At the OFR2 level, NiPdIn4 (space group P4/mmm) shows a DOS within ~0.2 eV of E_F of 0.426 states/eV per atom.
According to optB88-vdW, La₂NiZn (space group Fm3̄m) has an E_form of -0.19 eV/atom.
According to PBEsol, NaHClF (space group Pmn2₁) has an E_form of -1.75 eV/atom.
At the HSE06 level, Cs2ThBr2Cl3I (space group Fmm2) (remark: doubtful: it includes the strain energy of another functional's geometry) shows a mixing energy relative to Cs₂ThBr₅I and Cs₂ThCl₅I in the I4mm structure of 0.275 meV/atom.
According to r2SCAN, Sr2Cu2CdO2S2 (space group I4/mmm) has a directional harmonic mean hole mass ⟨1/m_h*⟩⁻¹ of 0.597 m_0.
According to r2SCAN, omega-molybdenum has a lowest zone-center optical phonon frequency (negative if imaginary) of -218.3 cm⁻¹.
According to r2SCAN, Ta2ZrC2Si (space group I4mm) has an E_form of -0.43 eV/atom.
At the optB88-vdW level, In₄SiGe₃O₁₄ (space group P1) shows a calculated band gap E_g of 2.25 eV.
According to GW (G0W0 from HSE06), Sr2HfS4 (space group Pbam) (+0.5% uniaxial strain along [010]) has a calculated band gap E_g of 2.96 eV.
At the HSE06 level, Ca₂Cu₃Si (space group R3̄m) (on the lattice of Ca2Ir3Si) shows a calculated band gap E_g of 0.00 eV.
According to r2SCAN, Pb₂CdSnSe₄ (space group R3m) (+1.6% uniaxial strain along [0001], other dimensions held) (remark: without LO-TO splitting) has a highest Γ-point phonon frequency of 158 cm⁻¹.
According to r2SCAN+rVV10+SOC, MgCd₄SSe₄ (space group R3m) has a directional harmonic mean hole mass ⟨1/m_h*⟩⁻¹ of 0.314 m_0.
According to SevenNet-l3i5 (machine-learned potential), MgScCu2 (space group Fm-3m) (-1% biaxial strain in the (111) plane) (remark: without LO-TO splitting) has a highest Γ-point phonon frequency of 258 cm⁻¹.
According to HSE06, InAlP₂ (space group P4̄m2) (+1% biaxial strain in the (001) plane) has a calculated band gap E_g of 2.37 eV. As measured, In0.5Al0.5P (zincblende random alloy, F-43m) has a smallest direct gap of 2.6 eV (film, low-temperature optical absorption).
According to PET-OMAD-S+D3(BJ) (machine-learned potential), SrCaNBr (space group R3̄m) has a bulk elastic modulus of 59 GPa.
At the HSE06 level, D022 TaAl3 (space group I4/mmm) (+2% biaxial strain in the (001) plane) (remark: without LO-TO splitting) shows a highest Γ-point phonon frequency of 336 cm⁻¹.
At the r2SCAN+D4 level, Cs₄TlF₅ (space group I4) (remark: without LO-TO splitting) shows a highest Γ-point phonon frequency of 224 cm⁻¹.
At the r2SCAN level, Ag₂ZnSiTe₄ (space group I4̄) shows a directional harmonic mean hole mass ⟨1/m_h*⟩⁻¹ of 0.241 m_0.
At the r2SCAN level, PbCd2SeS2 (space group Cm) shows a cell volume per atom of 29.3 Å³/atom.
At the PBEsol level, Al₂C₃N₆ (space group R3̄c) shows a directional harmonic mean hole mass ⟨1/m_h*⟩⁻¹ of 1.313 m_0, a Hill-averaged shear modulus G_H of 54.81 GPa, a Young's modulus E in the Hill approximation of 140.2 GPa, an elastic modulus C11 of 138.5 GPa and an elastic modulus C12 of 45.68 GPa.
According to PBEsol, Mg₂HgZnS₄ (space group R3m) has a bulk elastic modulus of 62 GPa.
At the GW (G0W0 from HSE06) level, Rb₂CuAuC₄ (space group Pmmm) (at 1 GPa) shows a calculated smallest valence-to-conduction band gap at the same k-point of 3.567 eV.
At the HSE06 level, CuZnHgBSe4 (space group I-4) shows an E_form of -0.40 eV/atom.
At the r2SCAN level, Ir₂AgZn₄ (space group Cmmm) shows a DOS within ~0.2 eV of E_F of 0.245 states/eV per atom.